Simulation summary

* IrSn in Pm-3m, No. 221: PET-OMAD-S (machine-learned potential) average volume per atom 17.1 Å^3/atom; vs expt.: IrSn (P63/mmc): volume 19.05 Å³/atom (diffraction)
* HfZrTi2Nb4Ge4 in Amm2, No. 38, at 16 GPa: DFT (r2SCAN) average volume per atom 16.2 Å^3/atom
* VPt3 in P6_3/mmc, No. 194: r²SCAN+rVV10 average volume per atom 14.7 Å^3/atom; vs expt.: VPt3 (Pm-3m): volume 14.49 Å³/atom (diffraction)
* La2AlGaO6 in R-3, No. 148: hybrid DFT (HSE06) average volume per atom 11.3 Å^3/atom
* Sr2YO3F in P4/nmm, No. 129: DFT (PBEsol) average volume per atom 16.7 Å^3/atom
* HfMoZr4N6 in Pm, No. 6, under uniaxial strain of +1.2% in the [001] direction: hybrid DFT (HSE06) average volume per atom 11.6 Å^3/atom
* Ti2Ge2Te7 in C2/m: DFT (PBEsol) average volume per atom 28.8 Å^3/atom
* C5H12N2S in P2_1/c, No. 14: HSE06+D3(BJ) average volume per atom 8.9 Å^3/atom; vs expt.: volume 9.82 Å³/atom (293 K, diffraction)
* IrRuZnGa in F-43m, -1% biaxial strain in the (110) plane: DFT (PBEsol) average volume per atom 13.3 Å^3/atom
* TlUF6 in R-3: SOGGA average volume per atom 17.3 Å^3/atom
* BeAu2GeO4 in I-4, No. 82: DFT (r2SCAN) average volume per atom 12.0 Å^3/atom
* ScAu6Zn in C2/m, No. 12, C2/m atomic arrangement: DFT (PBEsol) average volume per atom 17.0 Å^3/atom
* IrAlO4 in I4_1md, No. 109, at 10 GPa: vdW-DF-cx average volume per atom 9.5 Å^3/atom
* cadmium selenide in R3m, No. 160: DFT (PBEsol) average volume per atom 28.3 Å^3/atom; vs expt.: CdSe (P63mc): volume 28.05 Å³/atom (diffraction)
* CaFe2Si2 in I4/mmm, at 2 GPa: DFT (r2SCAN) average volume per atom 15.4 Å^3/atom
* Ga2SeS in P2/m, No. 10: MACE-MPA-0+D3(BJ) (machine-learned potential) average volume per atom 23.5 Å^3/atom